First-principles data

thorianite (ThO₂), under 12 GPa by DD-RSH-CAM => calculated smallest direct gap 7.546 eV [measured: ThO2 (fluorite (cubic), Fm-3m) at ambient pressure: band gap = 5.4 eV (single crystal, spectroscopic ellipsometry)]